{"compound": "Sr3FeN3", "space_group": "P63/m", "system": "at 600 K", "method": "DFT-r2SCAN", "remark": "metallic, and in good metals electrons carry most of the heat; the lattice part leaves out scattering by electrons, so may be too high", "lattice thermal conductivity [W/(m K)]": 2.3, "isotopically pure lattice thermal conductivity [W/(m K)]": 2.3, "lattice thermal conductivity in 100 nm grains [W/(m K)]": 1.6, "lattice thermal diffusivity [mm²/s]": 1.1, "isochoric heat capacity [MJ/(m³ K)]": 2.08, "heat capacity weighted anharmonic linewidth percent of frequency": 5.5}
{"compound": "ordered Ga1.5Al0.5O3", "space_group": "R-3", "system": "at 300 K", "method": "DFT-r2SCAN", "lattice thermal conductivity (a) [W/(m K)]": 12, "lattice thermal conductivity (b) [W/(m K)]": 12, "lattice thermal conductivity (c) [W/(m K)]": 15}
{"compound": "MgCdGe2As4", "space_group": "I-4", "system": "at 300 K", "method": "r2SCAN+rVV10", "lattice thermal conductivity (a) [W/(m K)]": 8.6, "lattice thermal conductivity (b) [W/(m K)]": 8.6, "lattice thermal conductivity (c) [W/(m K)]": 8.0}
{"compound": "VW3Se8", "space_group": "P-6m2", "system": "at 300 K", "method": "r2SCAN+rVV10", "lattice thermal conductivity [W/(m K)]": 33, "isotopically pure lattice thermal conductivity [W/(m K)]": 36, "lattice thermal conductivity in 100 nm grains [W/(m K)]": 14, "lattice thermal diffusivity [mm²/s]": 18, "isochoric heat capacity [MJ/(m³ K)]": 1.85, "heat capacity weighted anharmonic linewidth percent of frequency": 0.37}
{"compound": "MnSc2TeO8", "space_group": "Cmmm", "system": "at 300 K", "method": "r2SCAN+U", "lattice thermal conductivity [W/(m K)]": 21, "isotopically pure lattice thermal conductivity [W/(m K)]": 22, "lattice thermal conductivity in 100 nm grains [W/(m K)]": 12, "lattice thermal diffusivity [mm²/s]": 8.0, "isochoric heat capacity [MJ/(m³ K)]": 2.69, "heat capacity weighted anharmonic linewidth percent of frequency": 1.0}
{"compound": "ordered Ba0.2Sr0.8Te", "space_group": "I4/mmm", "system": "at 600 K", "method": "r2SCAN+rVV10", "lattice thermal conductivity [W/(m K)]": 3.2, "isotopically pure lattice thermal conductivity [W/(m K)]": 3.2, "lattice thermal conductivity in 100 nm grains [W/(m K)]": 2.5, "lattice thermal diffusivity [mm²/s]": 3.0, "isochoric heat capacity [MJ/(m³ K)]": 1.07, "heat capacity weighted anharmonic linewidth percent of frequency": 2.6}
{"compound": "Y2PdO4", "space_group": "Pbca", "system": "at 300 K", "method": "DFT-r2SCAN", "lattice thermal conductivity (a) [W/(m K)]": 9.0, "lattice thermal conductivity (b) [W/(m K)]": 11, "lattice thermal conductivity (c) [W/(m K)]": 5.1}
{"compound": "BaPtV2O8", "space_group": "P-3", "system": "at 600 K", "method": "DFT-r2SCAN", "lattice thermal conductivity (a) [W/(m K)]": 1.5, "lattice thermal conductivity (b) [W/(m K)]": 1.5, "lattice thermal conductivity (c) [W/(m K)]": 1.2}
{"compound": "Sr3In2As4", "space_group": "Pnnm", "system": "at 300 K", "method": "r2SCAN+rVV10", "lattice thermal conductivity [W/(m K)]": 2.2, "isotopically pure lattice thermal conductivity [W/(m K)]": 2.2, "lattice thermal conductivity in 100 nm grains [W/(m K)]": 1.5, "lattice thermal diffusivity [mm²/s]": 1.5, "isochoric heat capacity [MJ/(m³ K)]": 1.40, "heat capacity weighted anharmonic linewidth percent of frequency": 1.4}
{"compound": "sodium hexachloromolybdate(III)", "space_group": "P-31c", "system": "at 300 K", "method": "r2SCAN+U+rVV10", "lattice thermal conductivity [W/(m K)]": 0.99, "isotopically pure lattice thermal conductivity [W/(m K)]": 0.99, "lattice thermal conductivity in 100 nm grains [W/(m K)]": 0.82, "lattice thermal diffusivity [mm²/s]": 0.62, "isochoric heat capacity [MJ/(m³ K)]": 1.60, "heat capacity weighted anharmonic linewidth percent of frequency": 5.0}
{"compound": "AlTaO4", "space_group": "P21/c", "system": "at 300 K", "method": "DFT-r2SCAN", "lattice thermal conductivity (a) [W/(m K)]": 7.9, "lattice thermal conductivity (b) [W/(m K)]": 8.1, "lattice thermal conductivity (c) [W/(m K)]": 11, "lab value": "AlTaO4 (C2/m): thermal conductivity 3.9 W/(m K) (polycrystal, 94.5% dense, 298 K, laser flash with DSC heat capacity)"}
{"compound": "Sr3P4", "space_group": "Fdd2", "system": "at 600 K", "method": "r2SCAN+rVV10", "lattice thermal conductivity [W/(m K)]": 1.4, "isotopically pure lattice thermal conductivity [W/(m K)]": 1.4, "lattice thermal conductivity in 100 nm grains [W/(m K)]": 1.1, "lattice thermal diffusivity [mm²/s]": 0.88, "isochoric heat capacity [MJ/(m³ K)]": 1.58, "heat capacity weighted anharmonic linewidth percent of frequency": 5.3}
{"compound": "yttrium oxyfluoride", "space_group": "P21/c", "system": "at 600 K", "method": "DFT-r2SCAN", "lattice thermal conductivity [W/(m K)]": 3.6, "isotopically pure lattice thermal conductivity [W/(m K)]": 3.6, "lattice thermal conductivity in 100 nm grains [W/(m K)]": 3.2, "lattice thermal diffusivity [mm²/s]": 1.3, "isochoric heat capacity [MJ/(m³ K)]": 2.77, "heat capacity weighted anharmonic linewidth percent of frequency": 4.1}
{"compound": "wurtz-stannite Cu2FeSiS4", "system": "at 600 K", "method": "DFT-r2SCAN", "lattice thermal conductivity [W/(m K)]": 2.8, "isotopically pure lattice thermal conductivity [W/(m K)]": 2.8, "lattice thermal conductivity in 100 nm grains [W/(m K)]": 1.7, "lattice thermal diffusivity [mm²/s]": 1.2, "isochoric heat capacity [MJ/(m³ K)]": 2.24, "heat capacity weighted anharmonic linewidth percent of frequency": 5.1}
{"compound": "Sr3CuIrO6", "space_group": "C2/c", "system": "at 300 K", "method": "DFT-r2SCAN", "lattice thermal conductivity (a) [W/(m K)]": 5.2, "lattice thermal conductivity (b) [W/(m K)]": 3.7, "lattice thermal conductivity (c) [W/(m K)]": 5.3}
{"compound": "AgScSi2O6", "space_group": "C2/c", "system": "at 300 K", "method": "DFT-r2SCAN", "lattice thermal conductivity (a) [W/(m K)]": 2.6, "lattice thermal conductivity (b) [W/(m K)]": 2.2, "lattice thermal conductivity (c) [W/(m K)]": 4.6}
{"compound": "RhTe6Br3", "space_group": "R-3c", "system": "at 300 K", "method": "r2SCAN+rVV10", "lattice thermal conductivity (a) [W/(m K)]": 0.51, "lattice thermal conductivity (b) [W/(m K)]": 0.51, "lattice thermal conductivity (c) [W/(m K)]": 2.1}
{"compound": "SrSiTeO6", "space_group": "P312", "system": "at 600 K", "method": "DFT-r2SCAN", "lattice thermal conductivity (a) [W/(m K)]": 6.1, "lattice thermal conductivity (b) [W/(m K)]": 6.1, "lattice thermal conductivity (c) [W/(m K)]": 3.0}
{"compound": "potassium magnesium hydride", "space_group": "Pm-3m", "system": "at 300 K", "method": "DFT-r2SCAN", "lattice thermal conductivity [W/(m K)]": 13, "isotopically pure lattice thermal conductivity [W/(m K)]": 15, "lattice thermal conductivity in 100 nm grains [W/(m K)]": 7.9, "lattice thermal diffusivity [mm²/s]": 7.3, "isochoric heat capacity [MJ/(m³ K)]": 1.83, "heat capacity weighted anharmonic linewidth percent of frequency": 2.3}
{"compound": "GeAs2O7", "space_group": "P-1", "system": "at 600 K", "method": "DFT-r2SCAN", "lattice thermal conductivity [W/(m K)]": 3.3, "isotopically pure lattice thermal conductivity [W/(m K)]": 3.3, "lattice thermal conductivity in 100 nm grains [W/(m K)]": 2.8, "lattice thermal diffusivity [mm²/s]": 1.2, "isochoric heat capacity [MJ/(m³ K)]": 2.83, "heat capacity weighted anharmonic linewidth percent of frequency": 3.5}
{"compound": "K2B2S7", "space_group": "C2/c", "system": "at 300 K", "method": "DFT-r2SCAN", "lattice thermal conductivity [W/(m K)]": 1.2, "isotopically pure lattice thermal conductivity [W/(m K)]": 1.2, "lattice thermal conductivity in 100 nm grains [W/(m K)]": 1.0, "lattice thermal diffusivity [mm²/s]": 0.84, "isochoric heat capacity [MJ/(m³ K)]": 1.46, "heat capacity weighted anharmonic linewidth percent of frequency": 3.0}
{"compound": "Mg31ZnO32", "space_group": "Pm-3m", "system": "at 300 K", "method": "DFT-r2SCAN", "lattice thermal conductivity [W/(m K)]": 34, "isotopically pure lattice thermal conductivity [W/(m K)]": 35, "lattice thermal conductivity in 100 nm grains [W/(m K)]": 16, "lattice thermal diffusivity [mm²/s]": 10, "isochoric heat capacity [MJ/(m³ K)]": 3.29, "heat capacity weighted anharmonic linewidth percent of frequency": 0.80}
{"compound": "YCu2O4", "space_group": "C2/c", "system": "at 300 K", "method": "DFT-r2SCAN", "lattice thermal conductivity (a) [W/(m K)]": 19, "lattice thermal conductivity (b) [W/(m K)]": 19, "lattice thermal conductivity (c) [W/(m K)]": 19}
{"compound": "PbCuP2O7", "space_group": "P21/c", "system": "at 300 K", "method": "DFT-r2SCAN", "lattice thermal conductivity (a) [W/(m K)]": 0.92, "lattice thermal conductivity (b) [W/(m K)]": 1.7, "lattice thermal conductivity (c) [W/(m K)]": 1.4}